Crystal  Symmetry  System  Theory  Average volume per atom [A^3/atom]  expt.
rhombohedral Ba4 Cr2 Mo1 O12 W1  R-3m, #166  -  r2SCAN+U  13  -
orthorhombic Cu1 Lu1 Sr1 Te3  Cmcm, #63  -  HSE06  29  -
Li2BaF4  P6322  -  r²SCAN  14  -
monoclinic Bi1 Sr2 Te2 U1  C2/m, #12  -  PBE  36  -
Th3Ni3Bi4  I-43d  -  PBE  24  -
MoRuB  P-62m  -  r²SCAN  12  -
tetragonal As2 Ba3 Mn2 Te2  I4/mmm, #139  -  r²SCAN  30  -
orthorhombic As1 Bi1 K2 Pt1  Amm2, #38  -  r²SCAN  32  -
tetragonal Br2 Sn1  P42/mnm, #136  -  r2SCAN+rVV10  36  -
GaSe  C2/m  -  HSE06+D3  26  GaSe (P63/mmc): volume = 24.24 Å³/atom (diffraction)
hexagonal Cr1 Ga3 Ir3 Ti2  P63/mcm, #193  -  PBE  15  -
triclinic Li4 O7 Os1 Ru1  P1, #1  -  r²SCAN  10  -
trigonal B2 F2 O3 Sr1  P31m, #157  -  PBE  10  -
NiFeGa2S5  R3m  -  r2SCAN+rVV10  19  -
Ag5Fe3In2S10  Pm  -  r²SCAN  22  -
monoclinic Cr5 Cs1 S8  C2/m, #12  -  PBE  19  volume = 18.73 Å³/atom (diffraction)
orthorhombic Ge6 Pd1 Y2  Amm2, #38  -  r²SCAN  20  -
cubic H3 K1 Mg1  Pm-3m, #221  -  PBE  13  volume = 13.04 Å³/atom (diffraction)
hexagonal As1 Pd1 U1  P63/mmc, #194  -  r²SCAN  21  -
monoclinic Li3 Ni2 O6 Sb1  C2/m, #12  -  r2SCAN+U  9  volume = 9.40 Å³/atom (298 K, diffraction)
rhombohedral Li1 O6 Os1 W1  R3, #146  -  r2SCAN+rVV10  11  -
tetragonal γ-LiAlO2  -  -  PBE  11  volume = 10.43 Å³/atom (345 K, diffraction)
orthorhombic H1 Pd1 Rb1  Cmcm, #63  -  r²SCAN  24  -
calcite-type GaBO3  R-3c, #167  -  PBE  9  volume = 8.53 Å³/atom (100 K, diffraction)
monoclinic Br1 Cl1 O1 V1  C2, #5  -  r2SCAN+rVV10  20  -
rhombohedral Au1 Sn1 Y1  R3m, #160  -  LDA  23  Au1 Sn1 Y1 (P63mc): volume = 22.87 Å³/atom (diffraction)
monoclinic Br2 O5 Sb4  P21/c, #14  -  r2SCAN+rVV10  21  volume = 20.61 Å³/atom (293 K, diffraction)
NpCoB4  Pbam  no spin  r²SCAN  9  -
tetragonal As1 Ba1 Ge1 Rh2  I4mm, #107  -  r²SCAN  22  -
orthorhombic H6 Mn2 Th1  Imm2, #44  -  r²SCAN  9  -
tetragonal B1 F4 I1 Mg1  P42/mbc, #135  -  r²SCAN  17  -
cubic Co1 H6 Ti1  F-43m, #216  -  r²SCAN  7  -